First-principles data

Within PBE, InAlGa2Sb4 (Pmm2) is found to have a volume of 32 Å3/atom.
Within PET-MAD-S 1.6+D3(BJ) (machine-learned potential), MoSTe (Cm) is found to have a volume of 22 Å3/atom.
Ag5PS4I2 (Amm2) was studied in PBE, where its volume equals 25 Å3/atom.
ordered In0.5Al0.5P (R3m) was studied in LDA, where its volume equals 22 Å3/atom.
Within MACE-MPA-0 (machine-learned potential), CaMnSi (P4/nmm) is found to have a volume of 20 Å3/atom. As measured, it has a volume of 20.81 Å³/atom (diffraction).
Within LDA, ordered Sr0.5Ca0.5Br2 (R-3m) is found to have a volume of 30 Å3/atom.
Mg3Zn2CdS3Se3 (P31m) was studied in SevenNet-l3i5+D3(BJ) (machine-learned potential), where its volume equals 23 Å3/atom.
Within GFN1-xTB (tight binding), zinc-blende AlP (F-43m) is found to have a volume of 21 Å3/atom.